DFT results

Ni37Os2O40 in P-1 / r2SCAN+U / maximum local moment m_max 1.66 Bohr magnetons / saturation magnetisation μ_0M_s 0.06 T / energy advantage of parallel spin alignment over the best alternative arrangement -91 meV per magnetic atom
Ce₃BiO₄ (cerium bismuth oxide) in P4/mmm, No. 123 / revTPSS (remark: the magnetic order is undecided) / maximum local moment m_max 0.51 Bohr magnetons / saturation magnetisation μ_0M_s 0.13 T / magnitude of the spin polarisation P at the Fermi energy 86 % / energy advantage of parallel spin alignment over the best alternative arrangement 0.0 meV per magnetic atom
Ca₃Eu₂C₃P₂ in Pnma, No. 62 / r2SCAN meta-GGA / maximum local moment m_max 6.76 Bohr magnetons / saturation magnetisation μ_0M_s 0.83 T / energy advantage of parallel spin alignment over the best alternative arrangement 7 meV per magnetic atom
Mn3N in P4/nmm / r2SCAN meta-GGA / maximum local moment m_max 3.44 Bohr magnetons / saturation magnetisation μ_0M_s 0.00 T / magnitude of the spin polarisation P at the Fermi energy 0.00 %
Rb₃CuF₆ (rubidium copper fluoride) in P2₁/c, No. 14 / r2SCAN meta-GGA / maximum local moment m_max 1.22 Bohr magnetons / saturation magnetisation μ_0M_s 0.00 T / energy advantage of parallel spin alignment over the best alternative arrangement -1 meV per magnetic atom
Mn2Pd5Pb in C2/m / r2SCAN meta-GGA / maximum local moment m_max 4.16 Bohr magnetons / saturation magnetisation μ_0M_s 0.00 T / magnitude of the spin polarisation P at the Fermi energy 17 % / energy advantage of parallel spin alignment over the best alternative arrangement -129 meV per magnetic atom
MoGa₃₁Sn₇Sb₁₆AsTe₈ in Cm, No. 8 / r2SCAN+rVV10 / maximum local moment m_max 2.25 Bohr magnetons / saturation magnetisation μ_0M_s 0.00 T / energy advantage of parallel spin alignment over the best alternative arrangement -4 meV per magnetic atom
BaNi2V2O8 in R-3 / r2SCAN+U / maximum local moment m_max 1.68 Bohr magnetons / saturation magnetisation μ_0M_s 0.00 T / energy advantage of parallel spin alignment over the best alternative arrangement -24 meV per magnetic atom; vs expt.: ordered moment = 1.55 μB (for Ni, at 8 K, by neutron diffraction, on a powder)
W-Mn-Ir compound WMnIr₂ in Pmma, No. 51 / r2SCAN meta-GGA / maximum local moment m_max 3.56 Bohr magnetons / saturation magnetisation μ_0M_s 0.00 T / magnitude of the spin polarisation P at the Fermi energy 0.00 % / energy advantage of parallel spin alignment over the best alternative arrangement -200 meV per magnetic atom
Fe-Sn compound Fe₉Sn₇ in R3̄m, No. 166 / r2SCAN meta-GGA / maximum local moment m_max 2.68 Bohr magnetons / saturation magnetisation μ_0M_s 0.94 T / magnitude of the spin polarisation P at the Fermi energy 20 % / energy advantage of parallel spin alignment over the best alternative arrangement 5 meV per magnetic atom
Sc₄Ru₇As₆ (scandium ruthenium arsenide) in Im3̄m, No. 229 / r2SCAN meta-GGA (remark: the magnetic order is undecided) / maximum local moment m_max 0.10 Bohr magnetons / saturation magnetisation μ_0M_s 0.03 T / magnitude of the spin polarisation P at the Fermi energy 26 % / energy advantage of parallel spin alignment over the best alternative arrangement 0.0 meV per magnetic atom
Cu₄V₆WTcO₂₄ in P2₁/c, No. 14 / r2SCAN+U+rVV10 / maximum local moment m_max 1.53 Bohr magnetons / saturation magnetisation μ_0M_s 0.00 T